Simulation summary

* NiAu2 (C2/m): MACE-MPA-0 (machine-learned potential) average volume per atom 15.7 Å³ per atom
* ordered Hg0.5Zn0.5Se (Ima2): PET-OMat-S (machine-learned potential) average volume per atom 27.1 Å³ per atom
* VW2Pd12 (I4/m): PBEsol average volume per atom 14.4 Å³ per atom
* Sc2SiSe (R-3m): MACE-MPA-0 (machine-learned potential) average volume per atom 20.5 Å³ per atom
* N (Immm), at 4.5 GPa: LDA average volume per atom 12.5 Å³ per atom
* Ga2Al2NAs3 (P-4m2), (001) in-plane biaxial strain of +1.5%: r2SCAN average volume per atom 19.8 Å³ per atom
* Ga4Al2P3As3 (Pm): PET-OMat-S (machine-learned potential) average volume per atom 22.2 Å³ per atom
* Al8N4AsP3 (Cm): HSE06 average volume per atom 14.8 Å³ per atom
* MoPt4Ni4 (I4/mmm): PET-OMat-S (machine-learned potential) average volume per atom 13.6 Å³ per atom
* Ba3TiO5 (P-43m): OFR2 average volume per atom 19.1 Å³ per atom
* ZrW2MoSe3S5 (Pm), +0.5% axial strain in the [100] direction: GFN1-xTB (tight binding) (remark: doubtful: it relaxed to a cell whose proportions differ from the given one's by over 8%) average volume per atom 19.0 Å³ per atom
* C2MgN2Se2 (P21/c), pressurized to 4.5 GPa: HSE06+D3 average volume per atom 16.4 Å³ per atom
* B2 PdIn, (111) in-plane biaxial strain of +1.5%: vdW-DF-cx average volume per atom 17.8 Å³ per atom
* TiScO3 (Pm-3m): PET-OMat-S (machine-learned potential) average volume per atom 11.4 Å³ per atom
* BaPbSn2O6 (Pmm2), (010) in-plane biaxial strain of -4.5%: SevenNet-l3i5 (machine-learned potential) average volume per atom 13.6 Å³ per atom
* Sr2PtCd3Ga4 (P-4m2): HSE06 average volume per atom 23.2 Å³ per atom
* C28H22O2S4 (P21/c), pressurized to 2 GPa: r²SCAN+D3(BJ)-ATM average volume per atom 9.5 Å³ per atom [experimental value: C28H22O2S4 (P21/c) at ambient pressure: volume 10.96 Å³/atom (173 K, diffraction)]
* ZnSiSb2 (Pna21): r2SCAN average volume per atom 27.6 Å³ per atom
* VGe2 (I4/mmm): PBEsol average volume per atom 14.3 Å³ per atom
* IrAl2 (Fm-3m): r²SCAN-L average volume per atom 16.8 Å³ per atom
* Rb2Al2PbSn (P4mm): r2SCAN average volume per atom 33.0 Å³ per atom
* Pd2PtNi5 (Cmmm): PBEsol average volume per atom 12.2 Å³ per atom
* Sr4Hf3O10 (I4/mmm): MACE-MPA-0 (machine-learned potential) average volume per atom 14.7 Å³ per atom
* ZrPtSi (Pnma), +2% axial strain in the [001] direction: r²SCAN+SOC average volume per atom 16.5 Å³ per atom [experimental value: unstrained ZrPtSi (Pnma): volume 16.17 Å³/atom (295 K, diffraction)]
* PbBi2S4 (Cmcm): r2SCAN average volume per atom 26.3 Å³ per atom [experimental value: PbBi2S4 (Pnma): volume 25.19 Å³/atom (diffraction)]
* Pd5AuP (P4/mmm): SCAN average volume per atom 15.1 Å³ per atom
* Al6TeSe2S3 (P3m1): r²SCAN+D4 average volume per atom 24.4 Å³ per atom
* Sc4Po3Te (Pm-3m): MS2 average volume per atom 26.7 Å³ per atom
* Ir3PtCu2 (P4mm): SevenNet-l3i5 (machine-learned potential) average volume per atom 14.1 Å³ per atom
* La2Ni3ZnSb4 (P-4m2), -0.5% axial strain in the [110] direction: PET-OMat-S (machine-learned potential) average volume per atom 21.2 Å³ per atom
* Cu3BrI2 (Imm2): PBEsol average volume per atom 24.7 Å³ per atom
* Hf2Zr6ON (P4/mmm), P4/mmm order with 67% unlike pairs: PBEsol average volume per atom 18.1 Å³ per atom